{"compound": "Cu2Pd3W", "space_group": "P4/mmm, tetragonal", "method": "DFT-PBEsol", "B0 [GPa]": 211}
{"compound": "NbAg3Se4", "space_group": "P-43m, cubic", "method": "DFT-r2SCAN", "mean atomic volume [A^3/atom]": 29.8}
{"compound": "Cu2AuMg", "space_group": "I4/mmm, tetragonal", "method": "DFT-r2SCAN", "density of states within about 0.2 eV of the Fermi energy [states/eV per atom]": 0.285, "⟨vF⟩ [10⁵ m/s]": 11.34, "unscreened plasma energy averaged over polarisation directions [eV]": 8.274, "in-plane Drude plasma frequency [eV]": 7.957, "Drude plasma energy ħω_p along the c axis [eV]": 8.874, "(ρλ)_avg over directions [10⁻¹⁶ Ω m²]": 8.317}
{"compound": "MnP-type NiGe", "system": "-1% axial strain in the [001] direction", "method": "DFT-r2SCAN", "remark": "without LO-TO splitting", "highest Γ-point phonon frequency [cm^-1]": 280}
{"compound": "ordered NaGa0.5Al0.5O2", "space_group": "I-4, tetragonal", "method": "TM", "hole effective mass (harmonic mean over directions) [m_0]": 2.870}
{"compound": "Ga2In2As2PSb", "space_group": "P2", "method": "DFT-HSE06", "ΔEf [eV/atom]": -0.32}
{"compound": "CrCaO4", "space_group": "I4_1/amd, tetragonal", "system": "pressure: 5 GPa", "method": "revTPSS", "theoretical lowest direct band-gap energy E_dir [eV]": 2.293}
{"compound": "Hg3STe2", "space_group": "Imm2, orthorhombic", "system": "at the lattice parameters of Cd3STe2", "method": "DFT-r2SCAN", "lowest ω_opt(Γ) (< 0 if imaginary) [cm^-1]": 15.94}
{"compound": "W5Ti3", "space_group": "Im-3m, cubic", "method": "DFT-r2SCAN", "electron-phonon resistivity at 300 K [uOhm cm]": 18.2}
{"compound": "AlZnNiZr", "space_group": "P-3m1, trigonal", "method": "DFT-r2SCAN", "ΔEf [eV/atom]": -0.48}
{"compound": "VCsN2", "space_group": "Fd-3m, cubic", "method": "DFT-HSE06", "lowest ω_opt(Γ) (< 0 if imaginary) [cm^-1]": 90.38}
{"compound": "PdCo4", "space_group": "Immm, orthorhombic", "method": "DFT-PBEsol", "lowest ω_opt(Γ) (< 0 if imaginary) [cm^-1]": 109.5}
{"compound": "ordered PbS0.4Se0.4Te0.2", "space_group": "R3m, rhombohedral", "method": "DFT-PBEsol", "lowest ω_opt(Γ) (< 0 if imaginary) [cm^-1]": 31.00, "average lattice thermal conductivity at room temperature [W/m·K]": 1.109, "300 K lattice thermal conductivity (LTC) transverse to the c axis [W/m·K]": 1.103, "lattice contribution to the c-axis thermal conductivity at room temperature [W/m·K]": 1.121, "direction-averaged lattice contribution to the thermal conductivity at room temperature with every element isotopically pure [W/m·K]": 1.110}
{"compound": "SnNi2Zr2", "space_group": "Cmmm, orthorhombic", "method": "r²SCAN+SOC", "mean atomic volume [A^3/atom]": 17.5, "experimental value": "SnNi2Zr2 (P4/mbm): volume = 17.05 Å³/atom (diffraction)"}
{"compound": "AlAg2BSe4", "space_group": "I-4, tetragonal", "method": "DFT-r2SCAN", "B0 [GPa]": 68}
{"compound": "Ga2B3As3Sb2", "space_group": "Imm2, orthorhombic", "system": "pressure: 16 GPa", "method": "DFT-r2SCAN", "density of states within about 0.2 eV of the Fermi energy [states/eV per atom]": 0.140}
{"compound": "Cu3Ni2", "space_group": "C2/m, monoclinic", "method": "DFT-HSE06", "remark": "without LO-TO splitting", "highest Γ-point phonon frequency [cm^-1]": 245}
{"compound": "CuRu4Ta3", "space_group": "Pmmm, orthorhombic", "method": "PET-MAD-S 1.6 (machine-learned potential)", "remark": "without LO-TO splitting", "highest Γ-point phonon frequency [cm^-1]": 219}
{"compound": "Zr3MgN", "space_group": "Pmmm, orthorhombic", "system": "-3.6% (100) biaxial strain, out-of-plane dimension fixed", "method": "HISS", "theoretical band gap [eV]": 0.00}
{"compound": "1T-HfS2", "system": "pressure: 8 GPa", "method": "DFT (LDA)", "mean atomic volume [A^3/atom]": 18.2}
{"compound": "La2Si2O7", "space_group": "C2/m, monoclinic", "method": "DFT-r2SCAN", "remark": "doubtful", "hole effective mass (harmonic mean over directions) [m_0]": 2.315}
{"compound": "SnBaLi2O4", "space_group": "I-42m, tetragonal", "method": "rigid-ion Morse (force field)", "mean atomic volume [A^3/atom]": 13.9}
{"compound": "Fe3RuGa12", "space_group": "Amm2", "method": "DFT-r2SCAN", "mean atomic volume [A^3/atom]": 16.0}
{"compound": "Ga4Sr3", "space_group": "Immm, orthorhombic", "method": "DFT-r2SCAN", "mean atomic volume [A^3/atom]": 28.8}
{"compound": "GaYH6", "space_group": "R-3m, rhombohedral", "method": "DFT-r2SCAN", "lowest ω_opt(Γ) (< 0 if imaginary) [cm^-1]": -456.5}
{"compound": "NaK2P", "space_group": "F-43m, cubic", "method": "DFT-PBEsol", "hole effective mass (harmonic mean over directions) [m_0]": 0.434, "Hill-averaged shear modulus GH [GPa]": 8.33, "Young's modulus (Voigt–Reuss–Hill average) [GPa]": 22.01, "elastic constant C11 [GPa]": 29.78, "elastic constant C12 [GPa]": 15.84}
{"compound": "Zn2STe", "space_group": "R3m", "method": "AM05", "remark": "doubtful: it includes the strain energy of another functional's geometry", "ΔEf [eV/atom]": -0.51}
{"compound": "As3GaN4", "space_group": "P3m1", "method": "MACE-MPA-0 (machine-learned potential)", "ΔEf [eV/atom]": 0.61}
{"compound": "Ni5Sn", "space_group": "Cmmm", "method": "DFT (LDA)", "density of states within about 0.2 eV of the Fermi energy [states/eV per atom]": 1.334}
{"compound": "HgPt2Fe", "space_group": "P4/mmm, tetragonal", "method": "PET-OMat-S (machine-learned potential)", "B0 [GPa]": 146}
{"compound": "ordered AlP0.5Sb0.5", "space_group": "P3m1, trigonal", "system": "-3% axial strain in the [11-20] direction", "method": "PET-OMat-S (machine-learned potential)", "average lattice thermal conductivity at room temperature [W/m·K]": 24.06, "300 K lattice thermal conductivity (LTC) transverse to the c axis [W/m·K]": 27.09, "lattice contribution to the c-axis thermal conductivity at room temperature [W/m·K]": 18.00, "direction-averaged lattice contribution to the thermal conductivity at room temperature with every element isotopically pure [W/m·K]": 24.41}
{"compound": "CoPt2Ni", "space_group": "P4/mmm, tetragonal", "method": "DFT-PBEsol", "remark": "doubtful: the cell and its end members may not have kept one structure", "mixing energy relative to Ni3Co and Pt3Co in the Pm-3m structure [meV per atom]": -44.27}